EV93 run on VPd5Cu4 (space group P4/mmm) finished: magnetic moment = 0.17 μB/atom
DFT-PBEsol run on scheelite-type europium(II) molybdate, (001) surface, film thickness 11.5 Å finished: magnetic moment = 1.17 μB/atom
DFT-PBEsol run on CCr2N3Ti2 (space group No. 166) finished: magnetic moment = 0.38 μB/atom
hybrid DFT (HSE06) run on intermetallic Fe3Pd5 (space group No. 123), (110) surface, film thickness 9.6 Å finished: magnetic moment = 1.45 μB/atom
hybrid DFT (HSE06) run on intermetallic MnCo3Fe6Ni6 (space group No. 107) finished: magnetic moment = 2.02 μB/atom
DFT-PBEsol run on TaNb11, (001) film, about 15 Å thick, with Cr for the outermost Nb finished: magnetic moment = 0.40 μB/atom
HISS run on Ru2CoAl2 (space group I4/mmm), (001) surface, 14.0 Å film finished: magnetic moment = 0.53 μB/atom
DFT-PBEsol run on MnFe (space group P-6m2), (11-20) surface, 6.1 Å film (remark: doubtful) finished: magnetic moment = 0.82 μB/atom
r²SCAN+rVV10 run on NaMnCl3 (space group R-3), (10-11) surface, 21.6 Å film finished: magnetic moment = 1.00 μB/atom
DFT-PBEsol run on vanadium silver sulfide V4AgS8 (space group No. 119), (001) surface, film thickness 4.8 Å finished: magnetic moment = 0.38 μB/atom
DFT (r2SCAN) run on intermetallic TmAl3 (space group No. 221), (111) surface, film thickness 4.8 Å (remark: doubtful) finished: magnetic moment = 0.42 μB/atom
DFT-PBEsol run on intermetallic CrFeCo2 (space group No. 119) (remark: doubtful) finished: magnetic moment = 0.54 μB/atom
r²SCAN+rVV10 run on BrClCo2Te2 (space group No. 25), two-dimensional crystal, 2-layer-thick film finished: magnetic moment = 0.04 μB/atom
DFT (LDA) run on intermetallic SrCoNi2 (space group No. 166), (11-20) surface, film thickness 8.0 Å finished: magnetic moment = 0.56 μB/atom
r²SCAN+rVV10 run on Ba2La2CoTe2O12 (space group R-3) finished: magnetic moment = 0.16 μB/atom [observed: saturation moment per atom = 0.1105 μB (powder, in a saturating field, 1.3 K, pulsed-field magnetisation)]
DFT-PBEsol run on yttrium manganese germanide YMn2Ge2 (space group No. 139), (100) surface, film thickness 7.8 Å finished: magnetic moment = 0.84 μB/atom